1. GaAl3Sb3As (Pmm2), -0.75% biaxial strain in the (100) plane: PBEsol (remark: without LO-TO splitting) ω_max(Γ) 345 1/cm
2. trigonal Ba3HfZr2O9 (P-3m1): PBEsol (remark: without LO-TO splitting) ω_max(Γ) 786 1/cm
3. MgPb3SnSe5 (R3m), on the lattice of MgPb3SnS5: PBEsol (remark: without LO-TO splitting) ω_max(Γ) 258 1/cm
4. MgHg2ZnTe4 (P-4m2): PET-OMat-S (machine-learned potential) (remark: without LO-TO splitting) ω_max(Γ) 258 1/cm
5. tetragonal K2FeGeTe4 (I-42m), -1% uniaxial deformation along [001]: r2SCAN (remark: without LO-TO splitting) ω_max(Γ) 249 1/cm
6. tetragonal NaMgBN2 (I-4m2), -1.5% uniaxial deformation along [001]: r2SCAN (remark: without LO-TO splitting) ω_max(Γ) 1717 1/cm
7. orthorhombic NiAl (Pmmn): HSE06 (remark: without LO-TO splitting) ω_max(Γ) 354 1/cm
8. Y3Ni2Ag (P4/mmm): PET-OMat-S (machine-learned potential) (remark: without LO-TO splitting) ω_max(Γ) 172 1/cm
9. hcp Ba (P6_3/mmc): PET-OMAD-S (machine-learned potential) (remark: without LO-TO splitting) ω_max(Γ) 68 1/cm
10. rhombohedral TaS2 (R-3m), -2.4% uniaxial deformation along [1-100]: r²SCAN+D3(BJ) (remark: without LO-TO splitting) ω_max(Γ) 386 1/cm [experiment: unstrained TaS2 (2H, P63/mmc): highest zone-centre phonon 400 cm⁻¹ (Raman spectroscopy)]
11. hexagonal ordered Sn0.25Si0.75 (P-6m2): PET-MAD-S 1.6 (machine-learned potential) (remark: without LO-TO splitting) ω_max(Γ) 474 1/cm
12. trigonal AgTlGeF6 (P312): SevenNet-l3i5 (machine-learned potential) (remark: without LO-TO splitting) ω_max(Γ) 541 1/cm
13. Sc4CNO2 (I4/mmm): MACE-MPA-0 (machine-learned potential) (remark: without LO-TO splitting) ω_max(Γ) 499 1/cm
14. V4GaGe (P4/mmm): PBEsol (remark: without LO-TO splitting) ω_max(Γ) 333 1/cm
15. K3TaO8 (I-42m): PBEsol (remark: without LO-TO splitting) ω_max(Γ) 903 1/cm [experiment: highest zone-centre phonon 833 cm⁻¹ (powder, room-temperature Raman)]
16. cubic TiRu7 (Fm-3m): MACE-MPA-0 (machine-learned potential) (remark: without LO-TO splitting) ω_max(Γ) 165 1/cm
17. MoCu2 (P6/mmm): r2SCAN (remark: without LO-TO splitting) ω_max(Γ) 254 1/cm
18. tetragonal ScY3Ag2 (P4/mmm): PBEsol (remark: without LO-TO splitting) ω_max(Γ) 175 1/cm
19. tetragonal Al3PAs2 (I-4m2): PBEsol (remark: without LO-TO splitting) ω_max(Γ) 423 1/cm
20. tetragonal ScYN2 (P4mm): PBEsol (remark: without LO-TO splitting) ω_max(Γ) 633 1/cm
21. rhombohedral RbAg2RhF6 (R-3): r2SCAN (remark: without LO-TO splitting) ω_max(Γ) 517 1/cm
22. monoclinic BaIn2TeSe3 (C2), -3% biaxial strain in (100), no Poisson relaxation: r2SCAN (remark: without LO-TO splitting) ω_max(Γ) 236 1/cm
23. trigonal InGa5P5Sb (P3m1), using the InGa5As5Sb cell parameters: PET-OMat-S (machine-learned potential) (remark: without LO-TO splitting) ω_max(Γ) 316 1/cm
24. CoAl2 (P-62m): PBEsol (remark: without LO-TO splitting) ω_max(Γ) 415 1/cm